Task: estimate the PBE0@PBE result for wurtzite AlP (biaxially strained by -3.6% in the (11-20) plane).
Answer: calculated smallest direct gap 3.481 eV
In the lab, unstrained AlP (phase not stated) shows a smallest direct gap of 3.62 eV (77 K).

Task: estimate the r2SCAN+rVV10 result for Cd2SSe [P4/nmm, #129].
Answer: calculated smallest direct gap 1.091 eV

Q: What does DFT (PBEsol) give for WTeO6 [P21/c]?
A: The calculated smallest direct gap is 1.849 eV.

Q: What does hybrid DFT (HSE06) give for ilmenite ZnSnO3 ((0001) biaxial strain, ε∥ = +3%, ε⊥ = 0)?
A: The calculated smallest direct gap is 2.906 eV.
In experiments on unstrained ZnSnO3 (R-3), the band gap is 3.7 eV (powder, optical absorption).

Q: What does DFT (PBEsol) give for rhombohedral GeSe [R3m]?
A: The calculated smallest direct gap is 0.395 eV.
In experiments on GeSe (Pnma), the smallest direct gap is 1.15 eV (single crystal, room-temperature absorption).

Task: estimate the PBE0@PBE result for BaBPF10 [P-62m, #189].
Answer: calculated smallest direct gap 10.43 eV

Q: What does DFT (PBE) give for SnSi4C5 [R3m] (-1.2% biaxial strain in the (10-10) plane)?
A: The calculated smallest direct gap is 2.744 eV.

Task: estimate the PBE0 result for TiSi2O6 [C2, #5] (biaxially strained by -1.6% in the (001) plane).
Answer: calculated smallest direct gap 6.941 eV

Task: estimate the DFT (PBE) result for Sr2ZrTiO6 [P4mm].
Answer: calculated smallest direct gap 2.302 eV

Q: What does PBE0 give for InScN2 [P3m1, #156]?
A: The calculated smallest direct gap is 2.971 eV.

Task: estimate the HSE06@PBE result for Al4PAs3 [P-43m, #215].
Answer: calculated smallest direct gap 2.001 eV

Q: What does SCAN give for a sheet of WMoS4?
A: The calculated smallest direct gap is 1.779 eV.

Q: What does HSEsol give for a sheet of SnSe2?
A: The calculated smallest direct gap is 1.821 eV.

Task: estimate the PBE0@PBE result for Na5InS4 [P21/m] (+1.5% biaxial strain in the (010) plane).
Answer: calculated smallest direct gap 3.740 eV

Q: What does r2SCAN0 give for Bi2VAsO8 [I-4] (+1.6% biaxial strain in the (110) plane)?
A: The calculated smallest direct gap is 4.665 eV.

Task: estimate the hybrid DFT (HSE06) result for La2ScAlO6 [C2/m] (+3% biaxial strain in the (100) plane).
Answer: calculated smallest direct gap 5.213 eV